Calculated properties

Calculations on AlB3N2P2 (space group P-6m2) with DFT (LDA) yield a K0 of 79 GPa.
With vdW-DF-cx, we obtain for WMoN2 (space group P3m1) (remark: doubtful: it includes the strain energy of another functional's geometry) a formation energy of -0.72 eV/atom.
With DFT-PBEsol, we obtain for Al5PAs4 (space group R3m) (+1% isotropic strain within the (0001) plane) a (0001) out-of-plane strain of -0.535 %.
With PET-OMat-S (machine-learned potential), we obtain for La2CoHfO6 (space group P4/mmm) (remark: without LO-TO splitting) a highest optical phonon frequency at Γ of 677 1/cm.
Calculations on cubic SrTiO3 (at a pressure of 6 GPa) with DFT-PBEsol (remark: doubtful) yield a harmonic average of the effective mass of holes over crystal directions of 1.089 m_e.
With DFT-PBEsol, we obtain for HfNbCN (space group P4/mmm) a DOS near EF (about ±0.2 eV) of 0.349 states/eV per atom and a mean Fermi speed of 7.995 10⁵ m/s.
Calculations on ZrTiO4 (space group I-4m2) (-3% uniaxial strain along [001]) with HSEsol yield a calculated minimum direct band gap of 3.841 eV. In experiments on unstrained ZrTiO4 (alloy, Pbcn), the band gap is 3.65 eV (diffuse reflectance at room temperature).
Calculations on chalcopyrite AgInTe2 with PET-MAD-S 1.6 (machine-learned potential) yield a V/N of 34.0 Å^3/atom. As measured, it has a volume of 33.02 Å³/atom (diffraction).
Calculations on Ba3HfTi2O9 (space group Cmmm) with revPBE (remark: doubtful: it includes the strain energy of another functional's geometry) yield a formation energy of -2.96 eV/atom.
Calculations on Pb2BiNbO6 (space group Amm2) with optB86b-vdW (remark: doubtful: it includes the strain energy of another functional's geometry) yield a formation energy of -1.79 eV/atom.
With rev-vdW-DF2, we obtain for RuCuTi2 (space group P4/mmm) a formation energy of -0.40 eV/atom.
Calculations on RbInTe2 (space group I4/mcm) with DFT-PBEsol yield a harmonic average of the effective mass of holes over crystal directions of 0.677 m_e.
Calculations on MoOS (space group P4/nmm) with DFT-PBE yield a DOS near EF (about ±0.2 eV) of 0.528 states/eV per atom.
Calculations on PbSnO3 (space group Amm2) (-3% uniaxial strain along [001], other dimensions held) with DFT-PBE yield a mean nearest-neighbour distance of 2.108 angstrom, a distance from tin to the closest atom in its first coordination shell of 2.020 angstrom and a first-shell Sn bond distance (max.) of 2.095 angstrom.
With Vashishta (force field), we obtain for SiO2 (space group Pccn) (+2% isotropic strain within the (100) plane) a V/N of 13.9 Å^3/atom. As measured, unstrained SiO2 (P3221) has a volume of 12.57 Å³/atom (diffraction).
With HSE06@PBE, we obtain for Y3AlN4 (space group P3m1) a calculated minimum direct band gap of 3.126 eV.
With DFT-PBE, we obtain for AgCrZrS4 (space group P2/m) a max. atomic spin moment ms of 2.664 μ_B.
Calculations on In4GaPAs4 (space group I4mm) with DFT-PBE yield a DOS near EF (about ±0.2 eV) of 0.563 states/eV per atom.
Calculations on CoPdNi (space group P3m1) with SevenNet-0 (machine-learned potential) yield a K0 of 202 GPa.
Calculations on Hf2SSe2Te (space group P3m1) with PBE+D3(BJ) yield a unit cell dimension a of 3.710 angstrom, a unit cell dimension c of 12.34 angstrom, a calculated density of 7.612 g/cm³, a mean nearest-neighbour distance of 2.658 angstrom, a distance from tellurium to the closest atom in its first coordination shell of 2.875 angstrom and a first-shell Te bond distance (max.) of 2.875 angstrom.
With DFT (LDA), we obtain for TiSiO4 (space group Cmmm) (-1.5% isotropic strain within the (001) plane) a first-shell Si bond distance (max.) of 1.801 angstrom and a (001) out-of-plane strain of 0.944 %.
Calculations on AgTaO3 (space group R-3c) with DFT-PBEsol yield a formation energy of -2.02 eV/atom.
Calculations on Ga3Al2InN6 (space group P31m) with DFT-PBEsol yield a harmonic average of the effective mass of holes over crystal directions of 0.495 m_e, a G_VRH of 100.2 GPa, an isotropic Young's modulus in the Voigt–Reuss–Hill (VRH) scheme of 254.2 GPa, an elastic stiffness constant C11 of 329.4 GPa and an elastic stiffness constant C12 of 125.4 GPa.
Calculations on CdMnPI (space group Cm) (-1% isotropic strain within the (001) plane) with DFT-PBEsol yield a unit cell dimension a of 6.559 angstrom, a b-axis lattice constant of 3.903 angstrom, a calculated density of 5.772 g/cm³, a mean nearest-neighbour distance of 2.494 angstrom, a distance from phosphorus to the closest atom in its first coordination shell of 2.332 angstrom and a (001) out-of-plane strain of 0.750 %.